formula & symmetry & case & theory & remark & mean atomic volume [Å^3/atom] & observed \\
\hline
tetragonal CO$_{2}$ (carbon dioxide) & P4$_{2}$/mnm & at 4 GPa & HSE06+D3 & - & 12 & CO2 (Pa-3) at ambient pressure: volume = 14.82 Å³/atom (150 K, diffraction) \\
rhombohedral Al$_{5}$B$_{2}$P$_{7}$ & R3m & at 4 GPa & CHGNet 0.3.0 (machine-learned potential) & - & 17 & - \\
hexagonal BiIn$_{2}$Ni$_{3}$ & P6/mmm & - & OFR2 & - & 17 & - \\
monoclinic CsGe$_{2}$H$_{6}$K & Pm & - & vdW-DF3-opt2 & - & 19 & - \\
C10Br22 & P-1 & -0.8% biaxial strain in the (100) plane & HSE06+D3(BJ) & - & 24 & - \\
rhombohedral Al$_{3}$C$_{5}$W$_{2}$ & R-3m & - & DFT (r2SCAN) & - & 10 & - \\
Fe2NiZnC & P4/mmm & spins parallel & DFT-PBEsol & - & 10 & - \\
C4H7I2NS2 & Cc & at 5 GPa & HSE06+D3(BJ) & - & 12 & C4H7I2NS2 (Cc) at ambient pressure: volume = 15.58 Å³/atom (293 K, diffraction) \\
cubic CuDyPb & F-43m & - & MS-B86bl & - & 24 & - \\
orthorhombic Ge$_{2}$PbSSe$_{2}$ & Imm2 & - & DFT (r2SCAN) & - & 25 & - \\
hexagonal Co$_{2}$Cu$_{3}$Mo$_{3}$ & P-62m & - & DFT-PBEsol & - & 13 & - \\
tetragonal O$_{6}$VW$_{2}$ & P4$_{2}$/mnm & - & DFT-PBEsol & doubtful & 11 & - \\
C4H4FN3O & P21/c & - & HSE06+D3 & - & 9 & volume = 9.46 Å³/atom (150 K, diffraction) \\
CoAu2Sn2 & P3m1 & - & PET-OMat-S (machine-learned potential) & doubtful: it relaxed to a cell whose proportions differ from the given one's by over 8% & 20 & - \\
Cs2MnF6 & P-3m1 & -1% biaxial strain in the (0001) plane & DFT (LDA) & - & 16 & - \\
triclinic C$_{12}$H$_{16}$Cl$_{4}$N$_{2}$O$_{6}$Pt & P-1 & - & PET-MAD-S 1.6+D3(BJ) (machine-learned potential) & - & 11 & volume = 11.36 Å³/atom (173 K, diffraction) \\
MnFe11Ir4 & Pm-3m & +1.6% biaxial strain in the (001) plane & PET-OMat-S (machine-learned potential) & - & 13 & - \\
orthorhombic C$_{3}$Hf$_{3}$NZr & Amm2 & - & DFT-PBEsol & - & 12 & - \\
Co2Ir4GaAl & P4/mmm & - & DFT (LDA) & - & 13 & - \\
Nb3ZrBi2P2 & P3m1 & - & DFT-PBEsol & - & 20 & - \\
trigonal S$_{4}$SeTeTi$_{3}$ & P3m1 & at 2 GPa & GFN1-xTB (tight binding) & doubtful: it relaxed to a cell whose proportions differ from the given one's by over 8% & 17 & - \\
rhombohedral Co$_{2}$Ni$_{2}$RuSi$_{10}$ & R3m & - & MS-B86bl & - & 13 & - \\
MgZrTe2 & P63/mmc & at 2 GPa & TM & - & 24 & - \\
In2SnS & I-42d & +4.5% biaxial strain in the (001) plane & WC & - & 32 & - \\
trigonal AlAs$_{4}$Ga$_{5}$Sb$_{2}$ & P3m1 & -1.2% biaxial strain parallel to (0001) & N12 & - & 24 & - \\
tetragonal Ag$_{6}$GeO$_{8}$S & I4$_{1}$/amd & - & DFT (r2SCAN) & - & 14 & volume = 14.42 Å³/atom (diffraction) \\
BaAu & Pnma & +1.5% uniaxial strain along [010] & PET-MAD-S 1.6 (machine-learned potential) & - & 33 & unstrained BaAu (Pnma): volume = 32.83 Å³/atom (diffraction) \\
monoclinic Hf$_{2}$MoO$_{10}$W & Pm & +1% biaxial strain parallel to (001) & DFT (r2SCAN) & - & 13 & - \\
monoclinic CdMgNSc & P2/m & - & GAM & - & 19 & - \\
WPt6Ti5 & Cmmm & - & PET-OMat-S (machine-learned potential) & - & 16 & - \\
tetragonal IrNdSb & I4$_{1}$md & - & SevenNet-l3i5 (machine-learned potential) & - & 25 & - \\
tetragonal Cu$_{2}$HgS$_{4}$Sb & I-42m & - & PET-MAD-S 1.6 (machine-learned potential) & - & 22 & - \\